We ran DFT (PBE) on Ga5As3Sb2 [Cm] (-2.25% biaxial strain in the (001) plane, other dimensions held) and found that its mean biaxial stress (tension positive) is -3.291 GPa.
When YAlO3 [R-3] is calculated with RPBE, the atomic volume is 11.8 Å³ per atom. In the lab, YAlO3 (P63/mmc) shows a volume of 12.34 Å³/atom (diffraction).
When Li2Ga5 [P4/mbm] is calculated with r2SCAN meta-GGA (remark: doubtful: the k-mesh, or the interpolation on it, may be too coarse), the D(E) averaged from about 0.4 eV below to about 0.4 eV above EF is 0.305 states/eV per atom.
We ran SCAN on wurtzite BeTe [P63mc] (+0.75% uniaxial strain along [11-20]) and found that its E(ε) − E(0) is 0.420 meV atom⁻¹ and its uniaxial stress (tension positive) is 0.812 GPa.
When tetragonal AlGaLa2O6 [P4/mmm, No. 123] is calculated with DFT (PBEsol) (remark: doubtful), the hole effective mass mh* harmonically averaged over directions is 0.916 mₑ.
When orthorhombic Co4Ir2NbW [Amm2, No. 38] is calculated with PET-OMat-S (machine-learned potential), the atomic volume is 13.0 Å³ per atom.
We ran LAK on rhombohedral MoNi [R-3m, No. 166] (remark: doubtful: it includes the strain energy of another functional's geometry) and found that its E_f is 0.39 eV atom⁻¹.
When HfTiO4 [Pmmm] (-3.6% uniaxial strain along [100], other dimensions held) is calculated with r2SCAN meta-GGA, the hole effective mass mh* harmonically averaged over directions is 2.460 mₑ, the E(ε) − E(0) is 25.29 meV atom⁻¹ and the uniaxial stress (tension positive) is -19.80 GPa.